## orthorhombic Ba2Ga2O5 [Pbca, No. 61], compare: mixture
RPBE against the same mixture relaxed again results
E_RPBE(compound) − E_RPBE(competing-phase mixture): 45 meV atom⁻¹

## tetragonal Mg2HgZnS4 [I-42m, No. 121]
r2SCAN+rVV10 results
bulk elastic modulus: 65 GPa

## tetragonal CeIrSiN [P4/nmm, No. 129]
DFT-r2SCAN results
magnetic moment per atom: 0.00 Bohr magnetons per atom

## tetragonal MgZn15Be16Se32 [I-4, No. 82]
B3LYP results
formation energy from the elements: -0.97 eV atom⁻¹

## orthorhombic LiCaSb [Pnma, No. 62]
the study of doping limits (r2SCAN, against HSE06's band edges) results
n-type doping limit below the CBM: -0.38 eV
p-type doping limit relative to the valence band maximum: -1.05 eV
min(n-type doping limit below CBM, p-type doping limit above VBM): -1.05 eV

## D022 titanium trialuminide(112)
RPBE results
adsorption energy of atomic nitrogen at the GGA-RPBE level: -1.12 eV

## monoclinic ordered Sr0.5Ca0.5O2 [C2, No. 5]
r2SCAN+rVV10 results
shear modulus G: 39 GPa
Young's modulus: 101 GPa

## Zn4Se3S [R3m]
QSGW with the vertex results
fundamental gap from vertex-corrected quasiparticle self-consistent GW: 3.05 eV
minimum direct band gap from QSGW with vertex corrections: 3.05 eV

## tetragonal AgAl3As2Se2 [P-4m2, No. 115]
DFT-HSE06 results
computed smallest direct gap: 2.12 eV

## tetragonal Sc2CuGa8 [P4/mmm, No. 123], interstitial S atom (S_i)
DFT-r2SCAN results
remark: with one Ga atom pushed out of its site, sensitive to the k-mesh, with the framework broken
interstitial sulfur binding energy: -0.58 eV

## Ruddlesden-Popper SrNdCoO4(110) [I4mm, No. 107]
band alignment (HSE06, as a correction to r2SCAN) results
remark: about 0.6 eV less on a face of like energy; 4f levels left out
HSE06 hole injection barrier from InP: 1.08 eV

## orthorhombic La3GaOS5 [Pnma, No. 62]
DFT-r2SCAN results
atomic volume: 22.0 Å^3/atom
observed: volume = 21.67 Å³/atom (diffraction)

## InSbS3 [Cmc21]
a fit to the RPA's screening (on r2SCAN's bands) results
range-separation parameter of the model dielectric function: 1.24 Å⁻¹

## orthorhombic CdIn4As4Se [Pmn21, No. 31]
DFT-r2SCAN results
atomic volume: 28.5 Å^3/atom

## Ag16ScGa8Al7Se32 [I-4]
HSEsol results
magnetic moment per atom: 0.00 Bohr magnetons per atom

## CsI2 [I4/mmm]
r2SCAN+rVV10 results
bulk elastic modulus: 9 GPa

## cubic Rh2NbAl [Fm-3m, No. 225]
DFT-r2SCAN results
crystal density: 9.05 g/cm3
formation energy with respect to competing phases: 139 meV atom⁻¹
cohesive energy: 5.92 eV atom⁻¹
electronic DOS g(E_F): 0.93 per eV per atom

## monoclinic Y5NiS4(31-2) [C2/m, No. 12]
the study of adsorption in HSE06+D4 (starting from r2SCAN's structures) results
CO adsorption energy (HSE06+D4): -2.39 eV

## Hf4AlN2 [Cmcm], (130) surface
DFT-r2SCAN results
surface energy σ: 1.76 J/m^2

## hexagonal Hf2GaN [P63/mmc, No. 194]
DFT-r2SCAN results
formation energy from the elements: -1.24 eV atom⁻¹

## rhombohedral ordered Ga0.25Al1.75O3 [R-3, No. 148], interstitial Mn atom (Mn_i)
r2SCAN, against HSE06's band edges results
defect donor level below the conduction band edge: 1.36 eV
defect acceptor level above the valence band edge: 6.64 eV
min(E_T − E_V, E_C − E_T) for the deepest defect level: 3.23 eV

## Ti3MnB4 [Pmmm]
DFT-r2SCAN results
shear modulus G: 183 GPa
Young's modulus: 430 GPa

## triclinic Sr7Ti6Ir2MoO24 [P1, No. 1]
DFT-r2SCAN results
bulk elastic modulus: 164 GPa

## Zr2TiN3 [Immm], dilute P solute
DFT-r2SCAN results
N-site substitutional solution enthalpy of P: 0.48 eV
E_sol(P_N) at the solubility limit: 2.61 eV
P_N defect relaxation volume ΔV_rel: 12.3 Å³